Calculated properties

| compound | space group | case | theory | remark | result | experimental value |
|---|---|---|---|---|---|---|
| orthorhombic V₂Ba₂LiGe | Fddd | - | GGA-PBE | - | E_f 0.3 eV/atom | - |
| triclinic MnNaO₂ | P1̄ | ε_biax = -1.2% in the (001) plane | PET-OMat-S (machine-learned potential) | - | average volume per atom 11 Å3/atom | unstrained MnNaO2 (C2/m): volume 10.70 Å³/atom (diffraction) |
| CdI2-type PdTe₂ | - | -1% uniaxial strain parallel to [11̄00] | GGA-PBEsol | - | mean transverse normal strain 0.381 % | - |
| Cs2FCl | R-3m | - | r²SCAN | doubtful | harmonic mean of the directional hole effective masses 2.917 m_e | - |
| 4H diamond (C) | P6₃/mmc | +0.8% uniaxial strain parallel to [0001] | GW (G₀W₀@PBEsol) | - | calculated energy gap 5.8 eV | unstrained C (phase not stated): band gap 5.2 eV |
| Ga4Se3S | P3m1 | -2.4% biaxial strain in the (0001) plane | SevenNet-l3i5+D3(BJ) (machine-learned potential) | - | average volume per atom 23 Å3/atom | - |
| orthorhombic ZrTiO₄ | Cmmm | - | GW (G₀W₀@PBE) | - | calculated direct gap E_g,dir 3.749 eV | ZrTiO4 (alloy, Pbcn): band gap 3.65 eV (diffuse reflectance at room temperature) |
| tetragonal LiNa₄Br₅ | I4/mmm | +0.5% uniaxial strain parallel to [001] | GGA-PBE | - | mean transverse normal strain -0.111 % | - |
| tetragonal SnTi₂PbO₆ | P4/mmm | under 12 GPa | SevenNet-l3i5 (machine-learned potential) | without LO-TO splitting | highest optical phonon frequency at Γ 759 cm^-1 | - |
| trigonal SnTiS₄ | P3̄m1 | ε_biax = -0.8% in the (0001) plane | SevenNet-0+D3(BJ) (machine-learned potential) | - | energy relative to the unstrained structure 1.275 meV atom⁻¹; avg. in-plane stress (+ = tension) -1.281 GPa | - |
| alpha-Ge₃N₄ | - | -1% uniaxial strain parallel to [0001] | GGA-PBE | - | mean transverse normal strain 0.236 % | - |
| cubic AlAgLi₂ | F4̄3m | - | GGA-PBE | - | unit-cell parameter a 6.306 angstrom; D_calc 3.940 g cm⁻³; mean NN distance 2.730 angstrom | a = 6.35 Å (diffraction) |
| In3GaSe2S2 | R3m | - | BLYP+D3 | - | calculated direct gap E_g,dir 0.435 eV | - |
| fluorite-type SnO2 | Fm-3m | on the lattice of ZrO2 | GGA-PBEsol | doubtful: the gap is so narrow that the bands may be inverted | harmonic mean of the directional hole effective masses 1.046 m_e | - |
| trigonal Sc₂BN₃ | P3̄m1 | - | SevenNet-0 (machine-learned potential) | - | lowest zone-center optical phonon frequency (negative if imaginary) -610.4 cm^-1 | - |
| monoclinic Ge₂SSe₃ | C2 | - | GGA-PBEsol | - | unit-cell parameter a 8.125 angstrom; unit-cell edge length b 9.452 angstrom; cell length c 8.126 angstrom; D_calc 4.410 g cm⁻³; mean NN distance 2.317 angstrom; lattice angle β of the conventional cell 91.09 ° | - |